With PET-MAD-S 1.6 (machine-learned potential), we obtain for ScBAs2 [Cm, #8] (-1.5% (001) biaxial strain) an atomic volume of 17 Å³/atom.

Experimentally, Bi2O2Se (I4/mmm) has a volume of 18.49 Å³/atom (diffraction). With GGA-PBE, we obtain for bismuth oxyselenide [I4/mmm, #139] an atomic volume of 19 Å³/atom.

With MACE-MPA-0 (machine-learned potential), we obtain for CdHgSTe [R3m] an atomic volume of 32 Å³/atom.

Calculations on MgNb2 [P6_3/mmc, #194] with GGA-PBEsol yield an atomic volume of 18 Å³/atom.

Calculations on InScO3 [P6_3/mmc, #194] (-0.75% (0001) biaxial strain) with GGA-PBEsol yield an atomic volume of 13 Å³/atom.

Calculations on ZrSi2N4 [R3m, #160] with PET-MAD-S 1.6 (machine-learned potential) yield an atomic volume of 10 Å³/atom.

With r²SCAN, we obtain for AlBN2 [P-4m2, #115] (-1.2% (001) biaxial strain) an atomic volume of 8 Å³/atom.

Calculations on ordered InGa0.5Al0.5S3 [P-6m2, #187] (under 2 GPa pressure) with PET-OMAD-S (machine-learned potential) yield an atomic volume of 20 Å³/atom.